We ran GGA-PBEsol on an isolated sheet of NbWS4 and found that its density of states within about 0.2 eV of the Fermi energy is 0.452 states/eV per atom. We ran GGA-PBE on Ga2PAs [P3m1] and found that its calculated energy gap is 0.67 eV. Measurements on GaP0.5As0.5 (alloy, F-43m) find a band gap of 2.05 eV. When Pb3Sn2ZnTe6 [P4mm] is calculated with PET-MAD-S 1.6 (machine-learned potential) (remark: without LO-TO splitting), the top zone-centre optical mode is 147 cm^-1. We ran GGA-PBE on Cs2PdAuF6 [Fm-3m] and found that its density of states within about 0.2 eV of the Fermi energy is 0.312 states/eV per atom. We ran DFT-LDA on ordered HgSe0.5Te0.5 [P-4m2] (-1.5% uniaxial deformation along [001]) and found that its E_strained − E_unstrained is 0.415 meV atom⁻¹ and its σ (uniaxial, tension positive) is -0.271 GPa. When YSc2In3N6 [Imm2] is calculated with GGA-PBEsol, the formation energy is -0.86 eV atom⁻¹. When MnCoSi [Pnma] is calculated with r²SCAN, the volume is 12.0 Å³/atom. When it is measured, the volume is 12.34 Å³/atom (diffraction). We ran PET-OMat-S (machine-learned potential) on InGaAlN3 [Cm] (-1.2% biaxial strain in the (010) plane) and found that its E_strained − E_unstrained is 3.556 meV atom⁻¹ and its average of the two in-plane principal stresses (tension taken as positive) is -3.801 GPa. When HfSnS4 [R-3m] is calculated with GGA-PBEsol, the theoretical density is 5.557 g/cm³, the average nearest-neighbor distance is 2.624 Å, the cell parameter a is 4.398 Å, the c lattice constant is 22.77 Å and the mean bond length between the S site and its 10 nearest neighbours is 3.024 Å. When Y2ZnO4 [R3m] (biaxial ε_∥ = -4.5%, (11-20) plane) is calculated with GGA-PBE (remark: doubtful), the directional harmonic mean hole mass ⟨1/m_h*⟩⁻¹ is 2.086 m₀. We ran r²SCAN on CO2 [P6222] and found that its volume is 8.0 Å³/atom. Experimentally, CO2 (Pa-3) has a volume of 14.82 Å³/atom (150 K, diffraction). We ran GGA-PBEsol on an isolated sheet of TiSnS2Se2 and found that its density of states within about 0.2 eV of the Fermi energy is 0.158 states/eV per atom.